Calculated properties

Mn$_2$SiGe (space group No. 4)
functional: r²SCAN
density of states within about 0.2 eV of the Fermi level: 0.298 states/eV per atom
spin polarisation near the Fermi level: -47.11 %
largest spin moment on one atom: 2.286 μB

FeCoNi$_2$ (110) surface (space group No. 47), t$_{film}$ = 8.0 Å
functional: LDA
remark: doubtful: it includes the strain energy of another functional's geometry
surface energy: 2.98 J/m²

antifluorite Rh$_2$As
functional: r2SCAN+rVV10
density of states within about 0.4 eV of the Fermi level: 0.367 states/eV per atom

rhombohedral vanadium sesquioxide
functional: RPBE
largest spin moment on one atom: 1.056 μB
observed: ordered moment 1.2 μB (for V)

PbCdSeTe (space group R3m), (11-20) surface, 8.7 Å film
functional: LDA
remark: doubtful: it includes the strain energy of another functional's geometry
surface energy: 0.35 J/m²

RuCuAl4 (space group P4/mmm)
functional: SevenNet-0 (machine-learned potential)
lowest optical phonon at the zone centre (negative if imaginary): 85.94 cm⁻¹

CoAl$_2$ (11$\bar{2}$0) surface (space group No. 164), t$_{film}$ = 6.9 Å
functional: PBEsol
work function: 4.16 eV

Ca$_2$SnGe, film with its surfaces parallel to the (010) planes, thickness t ≈ 9 Å (ordered-cell indices), Sr substitution at the outermost Ca sites
functional: optB88-vdW
work function: 3.31 eV

Nb$_2$VN$_3$ (space group No. 31)
functional: RPBE
remark: doubtful: it includes the strain energy of another functional's geometry
energy of formation: -0.96 eV per atom

NbReSi (space group No. 157), Sb incorporated on the Si sublattice (Sb$_{Si}$) (6-fold site), substituted fraction x = 1/9
functional: r²SCAN
density of states within about 0.4 eV of the Fermi level: 0.449 states/eV per atom

InGaTe$_2$ (11$\bar{2}$0) surface (space group No. 166), t$_{film}$ = 8.5 Å
functional: vdW-DF-cx
work function: 4.63 eV

PtNi$_2$ (100) surface (space group No. 139), t$_{film}$ = 6.6 Å
functional: LDA
remark: doubtful: the cell's symmetry or starting geometry may have kept it from a lower structure
density of states within about 0.2 eV of the Fermi level: 1.888 states/eV per atom
spin polarisation near the Fermi level: -58.71 %
largest spin moment on one atom: 0.782 μB

Ag2CuAl (space group I-4m2), (100) surface, 3.8 Å film
functional: PBE
density of states within about 0.2 eV of the Fermi level: 0.424 states/eV per atom

TaNbW$_2$Se$_8$ (space group No. 25), neutral Se vacancy (V$_{Se}$) (site 4 of 4), 24 atoms per supercell
functional: LDA
remark: doubtful
density of states within about 0.4 eV of the Fermi level: 0.454 states/eV per atom

Ga$_5$AsSb$_4$ (010) surface (space group No. 8), t$_{film}$ = 8.5 Å
functional: PBEsol
surface energy: 0.55 J/m²

SnGeSeTe (space group No. 38)
functional: PBE
remark: doubtful: it includes the strain energy of another functional's geometry
energy of formation: -0.24 eV per atom

1T-CrTe2 (space group P-3m1), sheet, 1 layer
functional: optB88-vdW
net moment: 0.80 μB per atom

MnBi2Te4 (space group R-3m), Pb substituting for Mn, 1 in 4
functional: vdW-DF
remark: doubtful: it includes the strain energy of another functional's geometry
substitution energy: -0.53 eV

In$_6$P$_5$As (space group No. 156), Se incorporated on the P sublattice (Se$_{P}$) (site 5 of 5), substituted fraction x = 1/15
functional: PBEsol
remark: doubtful: it includes the strain energy of another functional's geometry
substitution energy: 0.19 eV

gold(III) oxide (Au$_2$O$_3$) (space group No. 43), neutral O vacancy (V$_{O}$) (2-fold site), 30 atoms per supercell
functional: PBEsol
theoretical widest gap near the Fermi level: 0.674 eV
theoretical gap between filled and empty levels: 0.674 eV

AlInO$_3$ (space group No. 161)
functional: RPBE
remark: doubtful: it includes the strain energy of another functional's geometry
energy of formation: -2.04 eV per atom

LaSi$_2$TaO$_8$ (space group No. 119)
functional: HSE06@PBE
theoretical smallest direct gap: 5.123 eV

Al$_5$PAs$_3$Sb (010) surface (space group No. 44), t$_{film}$ = 8.2 Å
functional: PBE
theoretical band gap: 0.78 eV

manganese bismuth (MnBi) (space group No. 194)
functional: PBEsol
volume: 21.7 Å³ per atom
observed: volume 24.50 Å³/atom (diffraction)

Si6GeC2Sn3 (space group Cm)
functional: SevenNet-0 (machine-learned potential)
remark: doubtful: it relaxed to a cell whose proportions differ from the given one's by over 8%
volume: 19.2 Å³ per atom

LiPF6 (space group R-3), under +3% of biaxial strain in the (0001) plane (on the ordered crystal's own axes)
functional: MS2
theoretical widest gap near the Fermi level: 7.972 eV
theoretical gap between filled and empty levels: 7.972 eV

In$_2$GaSb$_3$ (space group No. 156), neutral In vacancy (V$_{In}$) (site 1 of 2), 24 atoms per supercell
functional: PBEsol
remark: doubtful
density of states within about 0.4 eV of the Fermi level: 0.343 states/eV per atom

Sn (space group Cmce), Pb substituting for Sn (11-fold site), 12.5% Pb
functional: PBEsol
density of states within about 0.4 eV of the Fermi level: 0.572 states/eV per atom

VWTa$_2$Ge$_2$Si$_6$ (space group No. 107)
functional: PBE
remark: doubtful: it includes the strain energy of another functional's geometry
energy of formation: -0.30 eV per atom

CuPt-ordered InGaSb2 (space group R3m), Zn substituting for Ga, 1 in 7
functional: PBEsol
lattice constant a: 4.441 Å
lattice constant c: 21.97 Å
mean distance from the doped site to its 4 nearest neighbours: 2.639 Å
change in volume per atom: -1.166 %

CdZnGa$_4$O$_8$ (space group No. 216)
functional: PBEsol
lattice constant a: 8.503 Å

L12 AuAg$_3$ (space group No. 221)
functional: r²SCAN
lattice constant a: 4.109 Å